[r2SCAN+rVV10] Ba3Ga2O5Br2 (space group I4/mmm): computed bandgap energy = 1.62 eV
[the learned potential PET-MAD (on structures that it relaxed and DFT didn't)] CaZn2N2 (space group P-3m1, No. 164), ion: Zn, by: vacancy: Zn vacancy migration barrier from a machine-learned potential = 0.07 eV, Em(V_Zn) for 3D percolation (MLIP) = 5.32 eV
[DFT (r2SCAN)] SrHgCdF6 (space group P3m1, No. 156): computed smallest valence-to-conduction band separation at the same k-point = 2.95 eV
[VASP (PBEsol, Makov-Payne)] Ge in strained Al13Ga35N48 (ε = +1.35%): depth of E(+/−) = -0.986 eV, vertical ionization energy of the defect = 0.195 eV
[an estimate of Eu²⁺'s light (r2SCAN+U ΔSCF and a learned potential's force constants, scaled to measurement)] SrBrCl (space group Pnma): estimated photon energy of the 5d–4f luminescence of divalent europium = 3.24 eV
[DFT (r2SCAN)] Mg2Pt2BiSb (space group P21/m, No. 11): ρ_calc = 10.06 g/cm^3, ΔE vs. competing phases = 210 meV atom⁻¹, E_coh = 3.76 eV per atom, density of states at the Fermi level = 0.34 per eV per atom
[DFT (r2SCAN)] NbAsSe2 (space group R-3m): volume per atom = 24.2 A^3/atom
[r2SCAN+rVV10] RbKCuP (space group Pnma, No. 62): net spin moment = 0.00 μB/atom
[DFT (r2SCAN)] K5Na(IO3)6 (space group P3, No. 143): net spin moment = 0.00 μB/atom
[HSE06 configuration-coordinate curves (equal parabolas), with PBE+U band edges corrected to HSE06] GaN:(Hg–S): hole capture barrier = 0.155 eV
[r2SCAN+rVV10] double perovskite Pb2MgTeO6 (space group R-3, No. 148): volume per atom = 12.6 A^3/atom; vs measured: Pb2MgTeO6 (Fm-3m): volume = 12.79 Å³/atom (diffraction)
[DFT (PBE)] CsRu2As2 (space group I4/mmm): volume per atom = 24.8 A^3/atom